{"formula": "TaWN2", "sg": "Cmc2_1", "xc": "GGA-PBEsol", "mass per unit volume [g/cc]": 15.73, "average nearest-neighbor distance [angstrom]": 2.190, "a [angstrom]": 5.727, "unit-cell edge length b [angstrom]": 5.781, "c [angstrom]": 5.009, "average W-site bond length (6 nearest neighbors) [angstrom]": 2.201}
{"formula": "K3P", "sg": "P6_3/mmc", "case": "(0001) plane strained biaxially by +2.4%", "xc": "PET-OMat-S (machine-learned potential)", "mean atomic volume [Å³/atom]": 38}
{"formula": "ScInCdAl", "sg": "Pmmm", "xc": "HSE", "density of states within about 0.2 eV of the Fermi energy [states/eV per atom]": 0.272, "VRH shear modulus G [GPa]": 48.85, "modulus of elasticity (Hill average) [GPa]": 120.2, "ν_VRH": 0.230, "aggregate compressional wave velocity V_P [km s⁻¹]": 4.786, "shear sound speed (polycrystalline) [km s⁻¹]": 2.833}
{"formula": "Nb3Au", "sg": "P4/mmm", "xc": "r²SCAN", "bulk modulus K [GPa]": 183}
{"formula": "Hg3SbAs2P3", "sg": "P31m", "xc": "rVV10", "mean atomic volume [Å³/atom]": 28}
{"formula": "L11 AuCu", "xc": "GGA-PBEsol", "bulk modulus K [GPa]": 171, "experiment": "AuCu (alloy, Fm-3m): bulk modulus 163 GPa ((C11+2C12)/3 from measured elastic constants)"}
{"formula": "CdI2-type HfS2", "xc": "LDA", "calculated band gap [eV]": 0.9, "experiment": "band gap 1.96 eV"}
{"formula": "ordered Sc0.5Ga0.5N", "sg": "R-3m", "case": "+1% [0001] uniaxial strain", "xc": "TM", "mean atomic volume [Å³/atom]": 11}